Simulation summary

[hybrid DFT (HSE06)] Li1 Sm1 Te2 [No. 166] (remark: 4f levels left out): calculated energy band gap = 1.4 eV
[hybrid DFT (HSE06)] Ca2AlPN4 [Pmmn]: calculated energy band gap = 2.6 eV
[r2SCANh] Ga2SiS [I-42d]: calculated energy band gap = 2.2 eV
[r2SCAN+U] inverse spinel MgGa2O4 [Imma]: calculated energy band gap = 3.5 eV
[HSEsol] Mg1 O6 Ta2 [No. 62]: calculated energy band gap = 5.2 eV [expt.: Mg1 O6 Ta2 (P42/mnm): optical gap = 4.28 eV (at an unstated temperature, from the absorption edge in transmission, on a single crystal)]
[hybrid DFT (HSE06)] Ge3 N4 [No. 159]: calculated energy band gap = 3.8 eV
[G0W0 with spin-orbit coupling] O4 Sr1 Y2 [No. 62]: calculated energy band gap = 6.0 eV [expt.: band gap = 6.1 eV (vacuum-ultraviolet reflectance)]
[DD-r2SCANH] Ba3 O9 Tm4 [No. 146] (remark: 4f levels left out): calculated energy band gap = 6.2 eV
[DFT (r2SCAN)] Ba1 Ga4 Sr2 [No. 71]: calculated energy band gap = 0.0 eV
[HSE06+D3] Sb2SiTe4 [R-3m]: calculated energy band gap = 0.0 eV
[r2SCAN+rVV10] GaC3NH12 [No. 160]: calculated energy band gap = 6.0 eV
[hybrid DFT (HSE06)] Cu1 Mg2 O8 V2 [No. 14]: calculated energy band gap = 3.6 eV
[G0W0 with spin-orbit coupling] Mg2 P4 Si1 Sn1 [No. 82]: calculated energy band gap = 2.6 eV
[DFT (r2SCAN)] Lu2 Se4 Zn1 [No. 227]: calculated energy band gap = 0.7 eV
[hybrid DFT (HSE06)] InGaS3 [P61]: calculated energy band gap = 3.2 eV [expt.: band gap = 2.73 eV (imaging spectroscopic ellipsometry)]
[evGW0] O20 Sn9 Ti1 [No. 12]: calculated energy band gap = 3.9 eV
[DFT (r2SCAN)] C1 La3 S2 [No. 70]: calculated energy band gap = 0.0 eV
[DFT (r2SCAN)] ScZrOs2 [Fm-3m]: calculated energy band gap = 0.0 eV
[r2SCAN+rVV10] Ag2 K3 [No. 15]: calculated energy band gap = 0.0 eV
[G0W0 with spin-orbit coupling] tetragonal BiOI [No. 129]: calculated energy band gap = 2.3 eV [expt.: band gap = 1.89 eV]
[HSE06 with spin-orbit coupling] Bi1 In1 S2 [No. 11]: calculated energy band gap = 0.0 eV
[GW (G0W0@r2SCAN)] B3 MgO: calculated energy band gap = 6.6 eV [expt.: MgO (Fm-3m): band gap = 7.7 eV (approximate)]
[hybrid DFT (HSE06)] La1 N3 O3 Sr1 Ta2 [No. 8]: calculated energy band gap = 2.2 eV
[hybrid DFT (HSE06)] AgZnInS3 [Cm]: calculated energy band gap = 1.6 eV
[hybrid DFT (HSE06)] B1 Ba1 Bi1 S4 [No. 2]: calculated energy band gap = 2.8 eV [expt.: B1 Ba1 Bi1 S4 (C2/m): band gap = 2.34 eV (experimental value quoted from Geng et al.)]
[hybrid DFT (HSE06)] Nd4Al2O9 [P21/c] (remark: 4f levels left out): calculated energy band gap = 5.6 eV
[hybrid DFT (HSE06)] Mg2 O5 Te1 [No. 63]: calculated energy band gap = 4.2 eV
[hybrid DFT (HSE06)] B4 Ba7 S13 [No. 15]: calculated energy band gap = 3.5 eV
[hybrid DFT (HSE06)] K5BiO5 [C2]: calculated energy band gap = 2.5 eV
[r2SCAN+U] O1-NiO2 [P-3m1]: calculated energy band gap = 1.7 eV
[G0W0 with spin-orbit coupling] Al2 Bi2 Ga2 O9 [No. 55]: calculated energy band gap = 4.7 eV
[r2SCAN+rVV10] Hg2Sn2Sb3P [C2]: calculated energy band gap = 0.0 eV